compound & symmetry & method & volume [Å³/atom] & experimental value \\
\hline
La2AlSi & P21/m & PET-MAD-S 1.6 (machine-learned potential) & 27.5 & - \\
HfO$_2$ & Pbcn & HSE06 & 12.1 & HfO2 (P21/c): volume 11.53 Å³/atom (diffraction) \\
Ni$_4$Pt$_2$Co & C2/m & EAM (force field) & 11.8 & - \\
Mg2Hg4MnZnTe8 & #121 & HSE06 & 33.7 & - \\
ordered Sr$_2$InAu$_3$Sn$_{3.5}$Ge$_{0.5}$ & I$\bar{4}$2m & optPBE-vdW & 26.5 & - \\
Cu$_2$BaO$_3$ & P2/m & OFR2 & 14.6 & - \\
Cu3Au-type Pt$_3$Zn & - & HSE06 & 14.7 & volume 14.75 Å³/atom (diffraction) \\
Ga$_6$HgAg$_3$Ba$_2$ & P$\bar{6}$m2 & PET-MAD-S 1.6 (machine-learned potential) & 22.2 & - \\
TaWN & P31m & r²SCAN+D3(BJ)-ATM & 12.7 & - \\
MnMo$_2$V$_6$ & C2/m & r²SCAN & 13.4 & - \\
InSc$_2$Y$_3$N$_6$ & Pmm2 & PBEsol & 13.0 & - \\
Ni$_7$Pd$_5$ & C2/m & MEAM (force field) & 12.8 & - \\
Zn$_4$IrSc$_5$ & P4/mmm & r²SCAN+rVV10 & 17.9 & - \\
Ba2La2SbAs & Cmcm & WC & 34.9 & - \\
BiCa$_2$As & P4/mmm & PBEsol & 26.2 & - \\
ordered Mg$_{0.5}$Zn$_{1.5}$La & P4/mmm & PBEsol & 22.4 & - \\